Computed values

| Crystal | Symmetry | Case | Theory | Remark | Workfunction [eV] | observed |
|---|---|---|---|---|---|---|
| 1T'-molybdenum(IV) telluride | - | two-dimensional (2D) nanosheet, 2 layers thick | DFT (LDA) | - | 4.68 | MoTe2 (1T' (monoclinic), P21/m): work function 4.5 eV (film, UPS) |
| corundum-type titanium sesquioxide | - | (0001) surface, 6.9 Å thin film | WC | - | 2.64 | Ti2O3 (R-3c): work function 3.9 eV (single crystal, (10-12) face, UHV cleaved) |
| Ag2CuSn | No. 31 | (100) surface, 9.2 Å thin film | PBE+rVV10L | - | 4.49 | - |
| PdPb2 | No. 140 | (101) surface, 11.3 Å thin film | DFT-PBE | - | 3.97 | - |
| Ti2IrNiSi2 | No. 31 | (100) surface, 3.7 Å thin film | DFT-PBEsol | - | 4.58 | - |
| hexagonal rhodium monoboride | - | (10-10) surface, 8.7 Å thin film | DFT (r2SCAN) | - | 4.33 | - |
| MoSi | No. 198 | (001) surface, 9.7 Å thin film | optB86b-vdW | - | 4.29 | - |
| GaAlSb2 | No. 160 | (11-20) surface, 6.5 Å thin film | DFT-PBE | - | 4.63 | - |
| ThCr2Si2-type BaRu2As2 | No. 139 | (101) surface, 11.9 Å thin film | DFT (r2SCAN) | - | 4.20 | - |
| Ti2CSi | P21/m | (100) surface, 4.7 Å film | AM05 | - | 4.19 | - |
| Hf2ZrSe3Te3 | - | sheet | DFT-PBEsol | - | 4.96 | - |
| TaNbC2 | P-6m2 | (11-20) surface, 5.5 Å film | BLYP | - | 3.40 | - |
| CoWP | No. 62 | (010) surface, 3.7 Å thin film | DFT-PBEsol | - | 4.64 | - |
| Fe5PtNi4 | No. 47 | (110) surface, 4.2 Å thin film | DFT (r2SCAN) | - | 4.75 | - |
| Pd3Li | Pm-3m | (111) surface, 4.5 Å film | DFT-PBE | - | 4.75 | - |
| Hf5ZrN6 | No. 12 | (100) surface, 13.5 Å thin film | DFT (r2SCAN) | - | 2.16 | - |
| MnZnPCl | R3m | sheet, 1 layer | DFT (LDA) | not the ground state; doubtful | 5.08 | - |
| BVCGe | No. 160 | two-dimensional (2D) nanosheet, 2 layers thick | DFT (LDA) | doubtful | 6.50 | - |
| face-centered cubic elemental tin | - | (111) surface, 13.9 Å thin film | DFT-PBE | - | 3.84 | Sn (white tin, I41/amd): work function 4.4 eV |
| GaAl4 | - | film with its surfaces parallel to the (001) planes, ~12 Å thick ({311} of the parent cubic lattice), outermost Al replaced by Tl | DFT-PBE | - | 3.49 | - |
| Pb5S4Se | I4/mmm | (100) surface, 6.3 Å film | DFT (LDA) | - | 4.57 | - |
| CrB-type NbB | Cmcm | (001) surface, 9.5 Å film | DFT-PBEsol | - | 3.49 | NbB (Cmcm): work function 3.61 eV (298 K) |
| Ga2InN3 | No. 164 | (10-10) surface, 10.7 Å thin film | DFT (LDA) | - | 3.58 | - |
| Al2Cu | No. 164 | (10-10) surface, 12.3 Å thin film | DFT-PBEsol | - | 4.14 | - |